Simulation summary

PBE gives B1 muriate of potash a lattice constant a of 6.359 Å, a density of 1.926 g/cm³, a mean distance to the nearest neighbour of 3.179 Å and a mean distance from K to its 6 nearest neighbours of 3.179 Å. Experiment gives KCl (Fm-3m) a = 6.28 Å (298 K, x-ray diffraction) and a density of 1.98 g/cm³ (cubic, 298 K).

PBEsol predicts that Pd substituting for Ni (6-fold site) in Hf4Ni7Ge6 (Im-3m) (14.3% Pd) has a density of states within about 0.4 eV of the Fermi level of 0.717 states/eV per atom.

PBEsol gives a neutral Zr interstitial in Pb2ZrTiO6 (P4mm) (30-atom cell, from the pure elements) (remark: doubtful: it includes the strain energy of another functional's geometry) a formation energy of 1.38 eV.

HSE06 predicts that hexagonal tungstia (P6/mmm) has a calculated band gap of 1.72 eV. Experimentally, WO3 (P6/mmm) has a band gap of 2.81 eV (nanostructure, UV-vis diffuse reflectance).

PBE+D3(BJ) gives AsSbCl3I3 (P3) a volume of 34.6 Å³/atom.

PBE gives Zr2HfCN2 (Immm) a formation energy of -1.54 eV/atom.

PBE0@PBE gives the (010) surface of InGaAl2N4 (Cm) (4.9 Å film) an electron affinity of 3.69 eV.

PBE+D3(BJ) predicts that an ultrathin sheet of Ta2PdS3Se3 (Cm) (1L) has a mean distance to the nearest neighbour of 2.447 Å, a height between the outermost atoms of 3.559 Å, a lattice constant a of 3.302 Å and a lattice constant b of 18.53 Å.

PBE gives the (110) facet of TaTiO4 (I41md) (film thickness 4.8 Å) a density of states within about 0.2 eV of the Fermi level of 0.455 states/eV per atom, a spin polarisation near the Fermi level of 88.94 % and a largest spin moment on one atom of 0.530 μB.

PBEsol gives the (010) facet of RuYMg (Cmcm) (film thickness 4.5 Å) a work function of 3.46 eV.

PBE gives Mn3Ge (P63/mmc) (remark: doubtful) a density of states within about 0.2 eV of the Fermi level of 0.907 states/eV per atom and a spin polarisation near the Fermi level of 20.11 %.

r2SCAN+rVV10 predicts that a Ga_{Sb}^{0} center (site 2 of 2) in Ga3PSb2 (P3m1) (24 atoms per supercell) (remark: doubtful) has a density of states within about 0.4 eV of the Fermi level of 0.169 states/eV per atom.

PBEsol predicts that In2GaScO6 (R3) has a hole mass (harmonic mean over directions) of 1.978 m_e and an energy of mixing from ScInO3 and GaInO3 in the R-3 structure of 14.44 meV/atom.

r²SCAN predicts that a Zr_{Y} center in Ru3YB2 (Cmmm) ((10-10)-oriented, in-plane biaxial strain of -1.6%, 1 of 6 sites doped) has a density of states within about 0.4 eV of the Fermi level of 0.593 states/eV per atom.

r²SCAN gives SiGe (C2/c) a density of states within about 0.4 eV of the Fermi level of 0.123 states/eV per atom.

PBE+rVV10L gives an ultrathin sheet of MoYSe3 (P3m1) (1L) (remark: doubtful: it includes the strain energy of another functional's geometry) a formation energy of -0.70 eV/atom.